ordered Ge₀.₃Si₀.₇ (R3m, rhombohedral) was studied in GGA-PBEsol, where its ΔEf equals 0.02 eV atom⁻¹.
Within GGA-PBEsol, BaPbTi₂O₆ (barium lead titanium oxide) (P4/mmm, tetragonal) is found to have a min. optical phonon freq. at Γ (imag. as negative) of -147.5 cm^-1, a mean high-frequency relative permittivity of 7.540 and a directionally averaged long-wavelength refractive index of 2.746.
InTe (P63/mmc) was studied in LDA (remark: without LO-TO splitting), where its highest-frequency Γ mode without LO–TO splitting equals 214 cm^-1.
Within vdW-DF-cx, CoAgAs₄ (cobalt silver arsenide) (P2₁/c, monoclinic) is found to have an electronic DOS in a window of about ±0.4 eV centered on the Fermi energy of 0.475 states/eV per atom.
OsGe (P213) (+1.6% biaxial strain in the (111) plane, other dimensions held) was studied in GGA-PBEsol, where its min. optical phonon freq. at Γ (imag. as negative) equals 93.28 cm^-1.
intermetallic WNi (P4/mmm, tetragonal) (under biaxial strain of -0.8% in the (001) plane) was studied in rSCAN, where its V/N equals 12.9 Å³ per atom.
AlS (P63mc) was studied in r2SCAN+D3(BJ)-ATM, where its min. optical phonon freq. at Γ (imag. as negative) equals 16.45 cm^-1, its mean high-frequency relative permittivity equals 5.319, its directionally averaged long-wavelength refractive index equals 2.306 and its optical birefringence (extraordinary minus ordinary) equals -0.332.
Within GGA-PBE, ordered PbS₀.₅Se₀.₅ (P4/mmm, tetragonal) is found to have a calculated band gap of 0.36 eV. In experiments on PbS0.5Se0.5 (alloy, Fm-3m), the band gap is 0.33 eV (300 K).
Within GFN1-xTB (tight binding), ordered Ge₀.₃₁₂₅Si₀.₆₈₇₅ (Pm, monoclinic) (under biaxial strain of -2% in the (010) plane) is found to have a V/N of 22.1 Å³ per atom.
Al₄PN₃ (P-43m, cubic) was studied in GGA-PBEsol, where its V/N equals 12.7 Å³ per atom.
intermetallic ZrCo₂ (Fd-3m, cubic) was studied in GGA-PBEsol (remark: without LO-TO splitting), where its highest-frequency Γ mode without LO–TO splitting equals 311 cm^-1.
Within PET-OMAD-S (machine-learned potential), CdCu₃S₂Se₂ (P3m1, trigonal) is found to have an isotropic shear modulus μ (Hill approximation) of 11.50 GPa, a VRH Young's modulus of 32.77 GPa, an elastic constant C11 of 86.21 GPa, an elastic constant C12 of 63.29 GPa, an elastic constant C13 of 60.31 GPa and an elastic constant C33 of 115.3 GPa.
Sc₃InBN₅ (R3m, rhombohedral) was studied in GGA-PBE, where its orientationally averaged effective hole mass (harmonic average) equals 0.646 m_e.
Within PBE+D3, ordered ZnS₀.₅Se₀.₅ (P-4m2, tetragonal) is found to have a structural energy difference relative to the P3m1 form of -7.20 meV per atom.
Within GFN1-xTB (tight binding), ordered WSe₁.₇₅Te₀.₂₅ (P3m1, trigonal) (-3.6% biaxial strain parallel to (0001), zero out-of-plane strain) is found to have a min. optical phonon freq. at Γ (imag. as negative) of 22.52 cm^-1.
Within GGA-PBE, Ruddlesden-Popper Sr₃Mo₂O₇ (under biaxial strain of +2% in the (001) plane) is found to have a V/N of 14.1 Å³ per atom.
Within WC, a two-dimensional (2D) nanosheet of palladium selenite is found to have a me* of 1.74 m_e.
Within r²SCAN, cadmium manganite (I4₁/a, tetragonal) (remark: not the ground state) is found to have a net spin moment of 1.14 Bohr magnetons per atom.
Within MACE-MPA-0 (machine-learned potential), HfTa₂C₃ (hafnium tantalum carbide) (I4/mmm, tetragonal) (-0.8% strain applied along the [100] axis) is found to have a V/N of 11.5 Å³ per atom.
ordered Sn₀.₃₇₅Si₀.₆₂₅ (P-43m, cubic) (+2.4% strain applied along the [111] axis) was studied in r²SCAN, where its elastic strain energy equals 5.951 meV per atom and its uniaxial stress (tension positive) equals 3.163 GPa.
Within GGA-PBE, simple cubic antimony (at p = 1.5 GPa) is found to have a V/N of 29.3 Å³ per atom. When Sb (Pm-3m) at ambient pressure is measured, the volume is 31.55 Å³/atom (diffraction).
HGaO₂ (Pnnm, orthorhombic) was studied in HSE06@PBE, where its calculated minimum direct band gap equals 4.645 eV. In experiments on HGaO2 (α, orthorhombic, Pnma), the optical gap is 5.27 eV (direct allowed, sol-gel film on quartz annealed at 300 C, UV-VIS absorption).
Within mBJ, TiWO₅ (titanium tungsten oxide) (C2, monoclinic) (cell parameters taken from HfWO₅) (remark: doubtful) is found to have an orientationally averaged effective hole mass (harmonic average) of 2.917 m_e.
PbHCl (P63/mmc) was studied in RPBE (remark: doubtful), where its electronic DOS in a window of about ±0.2 eV centered on the Fermi energy equals 0.077 states/eV per atom.